Calculated properties

r2SCAN+rVV10 run on tetragonal HgMgTe4Zn2 (I-4) finished: magnetic moment per atom = 0.0 μB/atom
r²SCAN run on cubic PdSiSr (P213) finished: computed band gap = 0.0 eV
r²SCAN run on La3Mn2N6 (I4/mmm) finished: magnetic moment per atom = 0.0 μB/atom
r²SCAN run on orthorhombic Cr4S12VW (Amm2) finished: E_form = -0.8 eV/atom
r²SCAN run on Ti5VNi4 (P4/m) finished: E_form = -0.3 eV/atom
r²SCAN run on cubic Ba2Ge (Fm-3m) finished: atomic volume = 43 Å³/atom [measured: Ba2Ge (Pnma): volume = 38.42 Å³/atom (diffraction)]
PBEsol+DMFT at 600 K with a fixed double counting, paramagnetic run on monoclinic GePdSc2 (P21/m) finished: Eg (DMFT, paramagnetic) = 0.0 eV, m*/m_band (DMFT) = 1.00, DMFT-calculated electronic heat capacity coefficient per f.u. = 2.3 mJ/(mol K²), maximum root-mean-square z component of the instantaneous local moment in DMFT = 0.78 μB, largest long-lived local moment of the paramagnet along a single axis from dynamical mean-field theory = 0.00 μB
r2SCAN+U run on orthorhombic FeMoO4Sc (Imma) finished: E_form = -2.5 eV/atom
r2SCAN+rVV10 run on trigonal Bi5Ge2 (P3) (remark: the magnetic order is undecided) finished: min(E_non-FM) − EFM = 0.0 meV per magnetic atom
r2SCAN+U run on cubic F3InMn (P213) finished: computed band gap = 3.1 eV
HSE run on LiMnO2 (I-42d) finished: maximum atomic magnetic moment μ_max = 3.16 μB, volume magnetization μ0M = 0.00 T, min(E_non-FM) − EFM = -71 meV per magnetic atom [measured: LiMnO2 (Pmmn): ordered moment = 3.69 μB (for Mn, at 11 K, by neutron diffraction, on a powder)]
r²SCAN run on orthorhombic Ga2LaO6Y (Ibca) finished: magnetic moment per atom = 0.0 μB/atom
r2SCAN+U run on ZnNiO2 (Fd-3m) finished: maximum atomic magnetic moment μ_max = 1.69 μB, volume magnetization μ0M = 0.00 T, min(E_non-FM) − EFM = -5 meV per magnetic atom
r2SCAN+U run on orthorhombic Cu3O4Pd (Pmmm) finished: atomic volume = 11 Å³/atom
r2SCAN+rVV10 run on rhombohedral O3Sc2 (R-3c), no spin finished: atomic volume = 12 Å³/atom [measured: O3Sc2 (Ia-3): volume = 11.96 Å³/atom (diffraction)]
r²SCAN run on SrCaSc2O5 (P21) finished: computed band gap = 3.5 eV
r²SCAN run on monoclinic GaO6TeY (P21) finished: density ρ = 5.87 g/cm³, atomisation energy per atom = 5.05 eV/atom
r2SCAN+rVV10 run on monoclinic Cu2HfMnS4 (C2/m) finished: magnetic moment per atom = 0.0 μB/atom
r²SCAN run on Mg2Ga2O3 (Pm) finished: E_form = -2.1 eV/atom
r²SCAN run on orthorhombic Al3Pt2Si (Cmc21), (3 1 1) surface finished: surface energy γ = 1.3 J/m^2
r2SCAN+rVV10 run on triclinic NaLiC2O4·8H2O (P-1) finished: atomic volume = 8 Å³/atom
r2SCAN+U run on monoclinic Co3CuO4 (C2/m) finished: magnetic moment per atom = 0.0 μB/atom
r2SCAN+U run on Mg3VO4 (I4132) finished: energy gain ΔE of the spin-spiral (SS) state vs. the lowest collinear state = 0.0 meV per magnetic atom, portion of the energy cost of twisting the magnetic order offset by frustrated couplings = 5 %, angular deviation δθ from collinearity for the nearest twisted spin pair in the magnetic spiral = 0.00 degrees, turn angle per unit length of the magnetic spiral = 0 ° per nm
the RPA on formation and cohesion (on r2SCAN's orbitals) run on monoclinic O3SSi2 (P21) finished: RPA formation energy = -2.41 eV/atom, cohesive energy in the random-phase approximation = 5.58 eV/atom
the RPA on formation and cohesion (on r2SCAN's orbitals) run on ferroelectric LiO3Ta finished: cohesive energy in the random-phase approximation = 6.27 eV/atom, RPA formation energy = -2.90 eV/atom [measured: formation enthalpy = -2.9418 eV/atom (hexagonal, 298 K)]
r²SCAN run on Co5Pt (R32) finished: G-modulus = 86 GPa, Young's modulus (Y) = 228 GPa
r2SCAN+rVV10 run on monoclinic Cd4CuNi3Zn4 (Pm) finished: G-modulus = 51 GPa, Young's modulus (Y) = 134 GPa
r2SCAN+rVV10 run on monoclinic Bi3S5 (C2/m) finished: E_form = -0.4 eV/atom
r2SCAN+rVV10 run on triclinic Br4CdCuF24Nb4 (P-1), (0 0 1) surface finished: E_vac − E_VBM = 8.1 eV
r²SCAN run on orthorhombic SeTe3Zn4 (Pmn21) finished: atomic volume = 27 Å³/atom
r2SCAN+U run on Sc2GaTiO5 (C2/m) finished: atomic volume = 13 Å³/atom
r2SCAN+U+rVV10 run on orthorhombic BiCo2GaO5 (Pbca) finished: atomic volume = 13 Å³/atom